Calculated properties

We ran r2SCAN meta-GGA on BaPd6As4 (space group P-6m2) and found that its mean atomic volume is 17.7 Å³/atom.
We ran r2SCAN meta-GGA on Pr₂PdGa₁₂ (space group P4/nbm) and found that its mean atomic volume is 19.2 Å³/atom.
We ran r2SCAN meta-GGA on HfNi₁₅Sb₄ (space group P4/mmm) and found that its mean atomic volume is 12.6 Å³/atom.
We ran r2SCAN meta-GGA on Ag₃Ga₂Al (space group Pmmn) and found that its mean atomic volume is 16.7 Å³/atom.
When NaMg₄V₃O₁₂ (space group I4̄2d) is calculated with r2SCAN meta-GGA, the mean atomic volume is 11.3 Å³/atom. In experiments on it, the volume is 11.45 Å³/atom (diffraction).
When Ba₂GaAsTe₅ (space group Cmc2₁) is calculated with r2SCAN+rVV10, the mean atomic volume is 34.1 Å³/atom.
When Na2Zn3SnAs4 (space group Cm) is calculated with r2SCAN meta-GGA, the mean atomic volume is 22.5 Å³/atom.
When SrIrZn₂ (space group Cmcm) is calculated with r2SCAN meta-GGA, the mean atomic volume is 21.4 Å³/atom.
We ran r2SCAN+rVV10 on C₁₉H₁₆O₃ (space group P1̄) and found that its mean atomic volume is 8.9 Å³/atom.
When Ac₃Mn₂PuN₆ (space group C2/m) is calculated with r2SCAN meta-GGA, the mean atomic volume is 17.7 Å³/atom.
When Ba2FeF6 (space group Cmce) is calculated with r2SCAN+U, the mean atomic volume is 18.0 Å³/atom.
When HfZr₂PdCu₂Al₃ (space group Amm2) is calculated with r2SCAN meta-GGA, the mean atomic volume is 16.8 Å³/atom.
When Cu₄AuZn (space group P6/mmm) is calculated with r2SCAN meta-GGA, the mean atomic volume is 12.9 Å³/atom.
We ran r2SCAN+rVV10 on Cs2OsCl2F4 (space group Fmmm) and found that its mean atomic volume is 22.2 Å³/atom.
We ran r2SCAN meta-GGA on LaAu₂InSi (space group P4/nmm) and found that its mean atomic volume is 21.6 Å³/atom.
When La₃Ni₂As₂N₃ (space group I4/mmm) is calculated with r2SCAN meta-GGA, the mean atomic volume is 16.5 Å³/atom.